Compound & Space group & System & Functional & Remark & Result & experimental value \\
\hline
Ag2SrTe2 & I4/mmm & - & r²SCAN & - & hole mass (harmonic mean over directions) 0.446 m_e; shear modulus (Hill average) 13.64 GPa; Young's modulus (Hill average) 37.21 GPa; energy relative to the P-3m1 structure 66.61 meV/atom; Poisson's ratio (Hill average) 0.364 & - \\
HfSe2Te6Zr3 & P2/m & -1.2% biaxial strain in the (010) plane & HSE06 & - & density of states within about 0.4 eV of the Fermi level 0.118 states/eV per atom & - \\
KO3Ta & Pm-3m & started as P4mm & r²SCAN & - & volume 12.8 Å³/atom & volume 12.69 Å³/atom (298 K, diffraction) \\
Ba2Bi2O5 & P21/c & +0.75% uniaxial strain along [010] & r²SCAN & - & volume 18.8 Å³/atom & - \\
BrC3N & P21/m & at 2 GPa & PBEsol+D3 & - & calculated band gap 2.45 eV & - \\
RhTi & P4/mmm & +1% biaxial strain in the (001) plane & r²SCAN+rVV10 & - & volume 14.8 Å³/atom & unstrained RhTi (P4/mmm): volume 14.60 Å³/atom (diffraction) \\
IrLa4O7 & C2/m & at 6 GPa & r²SCAN & - & density of states within about 0.4 eV of the Fermi level 0.205 states/eV per atom & - \\
Br5IMg2Mn & Cm & spins ferromagnetic & PBEsol0 & - & calculated band gap 5.10 eV & - \\
Se2Si & P-3m1 & - & LDA & - & formation energy -0.37 eV/atom & Se2Si (Ibam): formation enthalpy -180 kJ/mol (298 K, thermochemical tables) \\
ordered Mo0.5W0.5O3 & P4mm & -3% biaxial strain in the (001) plane & PET-MAD-S 1.6 (machine-learned potential) & - & volume 13.8 Å³/atom & - \\
Hf2ReMn3 & R-3m & - & r²SCAN & - & formation energy -0.24 eV/atom & - \\
cadmium dolomite (C2CdMgO6) & - & - & PBEsol & - & formation energy -1.79 eV/atom & - \\
Pd2Au2In3Sn & Pmm2 & - & PET-OMat-S (machine-learned potential) & - & lowest optical phonon at the zone centre (negative if imaginary) 21.88 cm⁻¹ & - \\
BiOF & R-3m & - & HSE06+D3 & - & mean electron effective mass 0.53 m_e & - \\
ordered PtSi0.5Sn0.5 & Fdd2 & - & optB88-vdW & doubtful: it includes the strain energy of another functional's geometry & formation energy -0.39 eV/atom & - \\
C10H16N2Se2 & P-1 & at 1 GPa & PET-OMAD-S+D3(BJ) (machine-learned potential) & - & volume 9.0 Å³/atom & - \\